DFT results

Compound & Symmetry & Functional & Remark & Result & measured \\
\hline
HfPdAgSi$_2$ (hafnium palladium silver silicide) & I$\bar{4}$m2 & r2SCAN-L & - & ΔH$_f$ -0.29 eV per atom & - \\
Ti-Co-Ir-Al compound TiCoIrAl & Pmmm & PET-OMat-S (machine-learned potential) & - & ΔH$_f$ -0.73 eV per atom & - \\
Li2IrSb & F-43m & SevenNet-0 (machine-learned potential) & - & lowest q = 0 optical phonon frequency ν$_{opt}$ (minus sign if imaginary) 122.2 cm⁻¹ & - \\
sodium cobalt oxide & P4/nmm & HSE06 & not the ground state; doubtful: two programs disagree under PBEsol; without LO-TO splitting & highest Γ-point phonon frequency 836 cm⁻¹ & NaCoO2 (R-3m): highest zone-centre phonon = 586 cm⁻¹ (powder, Raman scattering) \\
tin(IV) sulfide & Fd$\bar{3}$m & r2SCAN+D3(BJ) & without LO-TO splitting & highest Γ-point phonon frequency 326 cm⁻¹ & SnS2 (P-3m1): highest zone-centre phonon = 339 cm⁻¹ (single crystal, room-temperature far-infrared reflectivity) \\
wurtzite CdSe & P63mc & bond-order (force field) & - & mean atomic volume 27.6 Å³/atom & volume = 28.05 Å³/atom (diffraction) \\
Al5P3As2 & C2 & HSE06 & - & theoretical smallest direct gap 2.609 eV & - \\
K$_2$MoF$_5$ (potassium molybdenum fluoride) & P4/mmm & LDA & not the ground state; doubtful & effective mass of electrons 2.61 m_e & - \\